{"formula": "trigonal GaHfTaO6", "sg": "P312", "xc": "HSE", "calculated minimum direct energy gap [eV]": 5.31}
{"formula": "tetragonal CsNbN2", "sg": "I-42d", "xc": "r2SCANh", "calculated band-gap energy [eV]": 2.7}
{"formula": "NaBiTc2O6", "sg": "Pmc21", "xc": "r²SCAN", "calculated minimum direct energy gap [eV]": 1.39}
{"formula": "CaV2O4", "sg": "I41/a", "xc": "r²SCAN", "mean atomic volume [Å^3/atom]": 11, "expt.": "CaV2O4 (Pnma): volume 10.54 Å³/atom (diffraction)"}
{"formula": "monoclinic LuWN3", "sg": "C2/c", "xc": "HSE", "calculated band-gap energy [eV]": 3.1}
{"formula": "orthorhombic BaTiSe3 (barium titanium selenide)", "sg": "Cmc21", "xc": "r²SCAN", "density ρ [g/cm3]": 5.31, "signed distance to the hull of all other phases (positive above) [meV atom⁻¹]": 12, "atomization energy per atom [eV atom⁻¹]": 4.62, "total DOS at the Fermi energy [per eV per atom]": 0.04}
{"formula": "tetragonal Cu2MoSe4", "sg": "I-42m", "xc": "HSE", "calculated minimum direct energy gap [eV]": 1.72}
{"formula": "tetragonal Nb5IrB2", "sg": "I4/mcm", "xc": "GGA-PBE", "magnetic moment per atom [μB per atom]": 0.0}
{"formula": "orthorhombic NpSi", "sg": "Pnma", "xc": "r²SCAN", "mean atomic volume [Å^3/atom]": 23, "expt.": "volume 21.18 Å³/atom (diffraction)"}
{"formula": "triclinic Ca3(SO4)2(TeO3)", "sg": "P1", "xc": "HSE", "calculated band-gap energy [eV]": 6.1}
{"formula": "tetragonal LiLuO2", "sg": "I41/amd", "xc": "r2SCAN+D3", "calculated band-gap energy [eV]": 4.8}
{"formula": "tetragonal NaLi2AlF6", "sg": "I41/acd", "xc": "DD-r2SCANH", "offset of the lowest direct gap above the band gap computed with DD-r²SCANH [eV]": 0.00}
{"formula": "tetragonal Be8SiAs4", "sg": "I4/m", "xc": "r²SCAN", "heat of formation [eV atom⁻¹]": 0.0}
{"formula": "monoclinic PaOF3", "sg": "Cc", "xc": "r2SCAN+rVV10", "heat of formation [eV atom⁻¹]": -4.0}
{"formula": "rhombohedral Be4OI6", "sg": "R3", "xc": "r²SCAN", "electronic part of the relative permittivity at the r²SCAN level": 3.57}
{"formula": "orthorhombic Cs4Na2Os2O11", "sg": "Amm2", "xc": "the learned potential PET-MAD, at its own relaxed structure and not DFT's", "volume after relaxation with a machine-learning potential only [Å^3/atom]": 17.82, "E_form (relaxed and evaluated with an ML potential) [eV atom⁻¹]": -1.518, "energy above the hull after geometry optimization with a machine-learning force field alone [meV atom⁻¹]": -43}
{"formula": "monoclinic TlGaAlF7", "sg": "C2/m", "xc": "HSE", "calculated band-gap energy [eV]": 5.7}
{"formula": "RbBa2Ta3O10", "sg": "P4/mmm", "xc": "r2SCAN+rVV10", "magnetic moment per atom [μB per atom]": 0.0}
{"formula": "hexagonal LiCd", "sg": "P63/mmc", "xc": "r²SCAN", "magnetic moment per atom [μB per atom]": 0.0}
{"formula": "NaSr4N2I3", "sg": "R3m", "xc": "r²SCAN", "mean atomic volume [Å^3/atom]": 28}
{"formula": "triclinic Li3Cu3V2O8", "sg": "P1", "xc": "r²SCAN", "heat of formation [eV atom⁻¹]": -1.9}
{"formula": "orthorhombic Li3(CN2)(N3)", "sg": "Cmcm", "xc": "r²SCAN", "density ρ [g/cm3]": 1.67, "signed distance to the hull of all other phases (positive above) [meV atom⁻¹]": 59, "atomization energy per atom [eV atom⁻¹]": 4.49}
{"formula": "orthorhombic KCuSb2TeSe3", "sg": "Cmcm", "xc": "r2SCAN+rVV10", "bulk modulus K [GPa]": 42}
{"formula": "LiB", "sg": "P63/mmc", "xc": "r2SCAN+rVV10", "magnetic moment per atom [μB per atom]": 0.0}